Na3B7O12 (P-1): theory against experiment

Volume. Calculations give 10.6 Å³/atom with r2SCAN. Measurements give 10.55 Å³/atom (diffraction).